Computed values

Q: What does PBEsol give for the Zr-Co-Sn compound ZrCoSn in P-62m?
A: The V/N is 17.0 A^3/atom.
In the lab, it shows a volume of 17.48 Å³/atom (diffraction).

Q: What does PBEsol give for the Sr-Pt-Ga-Al compound SrPt2GaAl in I-4m2?
A: The V/N is 19.6 A^3/atom.

Task: estimate the PBEsol result for Sn3Mg3Se2Te4 in C2/m.
Answer: V/N 27.1 A^3/atom

Q: What does HSE06 give for the Zr-V-Au compound Zr3VAu2 in Cm?
A: The V/N is 19.4 A^3/atom.

Q: What does PBEsol give for ordered Mg0.5Zn0.375Cd0.125Se in C2 (+3% uniaxial strain along [001])?
A: The V/N is 25.1 A^3/atom.

Q: What does PET-OMAD-S (machine-learned potential) give for ZnPb6STe6 in R3m?
A: The V/N is 30.6 A^3/atom.

Task: estimate the LDA result for tantalum disilicide in Pnma.
Answer: V/N 14.8 A^3/atom
Experimentally, TaSi2 (P6422) has a volume of 14.47 Å³/atom (diffraction).

Task: estimate the PBEsol result for Ir3AgCu2 in P3m1 (+0.5% biaxial strain in the (10-10) plane).
Answer: V/N 13.8 A^3/atom

Q: What does HSE06+D3 give for ZrPt2Se6 (zirconium platinum selenide) in C2/m (+2.4% biaxial strain in the (001) plane)?
A: The V/N is 23.3 A^3/atom.

Q: What does PET-OMat-S (machine-learned potential) give for ScRh2CuB in P4/mmm?
A: The V/N is 13.7 A^3/atom.

Q: What does AM05 give for MoZrCN in R3m?
A: The V/N is 11.0 A^3/atom.

Task: estimate the HSE12 result for Mn3NP in Cmcm (spins alternating (100) planes).
Answer: V/N 13.8 A^3/atom

Q: What does HSE06 give for Mg2PbF6 (magnesium lead fluoride) in P-31m?
A: The V/N is 14.1 A^3/atom.

Task: estimate the r2SCAN+D3(BJ) result for copper gallium ditelluride in Pm (+1.6% biaxial strain in the (001) plane).
Answer: V/N 26.3 A^3/atom

Q: What does r2SCAN give for the V-Ir-Ni compound VIr4Ni3 in I4/mmm?
A: The V/N is 12.7 A^3/atom.

Task: estimate the PET-OMAD-S (machine-learned potential) result for LiGa2PSe2 in I-4m2.
Answer: V/N 21.9 A^3/atom

Q: What does WC give for the Ti-Ta-Al compound Ti6TaAl5 in Cmmm?
A: The V/N is 16.2 A^3/atom.

Task: estimate the MACE-MPA-0 (machine-learned potential) result for Ta3WAs4 in Pm.
Answer: V/N 17.2 A^3/atom

Task: estimate the PBEsol result for the Ba-Ag-Pd-Al compound Ba2AgPd3Al4 in P-4m2.
Answer: V/N 21.2 A^3/atom

Task: estimate the rVV10 result for C2H4N2Se2 in P2_1/c (at 2 GPa).
Answer: V/N 12.1 A^3/atom

Task: estimate the HSE06+D3 result for CdClI in P2_1/m (+3.6% uniaxial strain along [001]).
Answer: V/N 33.0 A^3/atom

Q: What does PET-OMAD-S (machine-learned potential) give for α-zinc pyrovanadate in C2/c (at 4.5 GPa)?
A: The V/N is 11.5 A^3/atom.
In experiments on Zn2V2O7 (C2/m) at ambient pressure, the volume is 12.71 Å³/atom (diffraction).

Task: estimate the r2SCAN result for rock-salt cadmium monoxide (-0.8% biaxial strain in the (001) plane).
Answer: V/N 13.1 A^3/atom
In experiments on unstrained CdO (Fm-3m), the volume is 12.95 Å³/atom (diffraction).

Q: What does rigid-ion Morse (force field) give for Li14Mn2O9 (lithium manganese oxide) in P-3?
A: The V/N is 9.5 A^3/atom.

Q: What does BEEF-vdW give for the Ba-Ni-Pb compound BaNiPb3 in I4mm?
A: The V/N is 29.9 A^3/atom.

Q: What does r2SCAN+D3(BJ) give for SbGaS3 in R3m?
A: The V/N is 21.3 A^3/atom.

Q: What does rVV10 give for C4H9NO2Te in P-1?
A: The V/N is 9.8 A^3/atom.

Task: estimate the r2SCAN result for the Cu-Pt-Al compound Cu2PtAl3 in P4/mmm.
Answer: V/N 13.5 A^3/atom

Task: estimate the PBEsol result for cubic perovskite lanthanum aluminum oxide (-2% biaxial strain in the (001) plane).
Answer: V/N 10.4 A^3/atom
Measurements on unstrained LaAlO3 (Pm-3m) find a volume of 11.11 Å³/atom (diffraction).

Task: estimate the rev-vdW-DF2 result for HAlS2 in Pmn2_1.
Answer: V/N 16.2 A^3/atom

Task: estimate the MS-PBEl result for KPrO2 in R-3m.
Answer: V/N 18.1 A^3/atom
When it is measured, the volume is 17.83 Å³/atom (diffraction).

Q: What does PET-OMat-S (machine-learned potential) give for the Ru-Rh-Ni-Ir compound RuRhNiIr in Cmm2?
A: The V/N is 13.8 A^3/atom.